Simulation summary

YSc2In2N5 (R3m) | r2SCAN | volume: 12.5 Å³/atom
purple plague (AuAl2) (Fm-3m) | LDA | volume: 17.7 Å³/atom [observed: volume = 18.00 Å³/atom (diffraction)]
CoNiC2O6 (R-3), +0.8% biaxial strain in the (10-10) plane | PET-OMat-S (machine-learned potential) | volume: 9.6 Å³/atom
ZrNb2CN2 (I4/mmm), +1.5% biaxial strain in the (110) plane | MACE-MPA-0 (machine-learned potential) | volume: 11.9 Å³/atom
Fe2GaSb (P21), -0.8% biaxial strain in the (001) plane | SevenNet-0 (machine-learned potential) | volume: 14.4 Å³/atom
β-germanium(IV) nitride, started as P63/m | SevenNet-0 (machine-learned potential) | volume: 12.7 Å³/atom
LuAgSb4O12 (P-1) | PBEsol | volume: 13.7 Å³/atom
TaNbMo2O11 (R3m) | PBE+D3(BJ) | volume: 15.6 Å³/atom
ordered AlAs0.5Sb0.5 (P-4m2), +1% uniaxial strain along [110] | PBE+D3(BJ) | volume: 25.9 Å³/atom
Pb2SeTe (R-3m) | LDA | volume: 29.5 Å³/atom
GeSi2N4 (R3m), at 4 GPa | r2SCAN | volume: 8.7 Å³/atom
NbN (Fm-3m), at 10 GPa | PET-OMAD-S (machine-learned potential) | volume: 10.2 Å³/atom [observed: NbN (Fm-3m) at ambient pressure: volume = 10.50 Å³/atom (diffraction)]
hexagonal Na3Sb (P63/mmc), +2.4% biaxial strain in the (11-20) plane | revPBE | volume: 32.4 Å³/atom [observed: unstrained Na3Sb (P63/mmc): volume = 29.48 Å³/atom (diffraction)]
Li2ZrSeO6 (R3) | PBEsol | volume: 9.9 Å³/atom
Nb4TaVC2N4 (Cm) | PET-OMat-S (machine-learned potential) | volume: 10.9 Å³/atom
AgSn (P63/mmc) | PBEsol | volume: 22.5 Å³/atom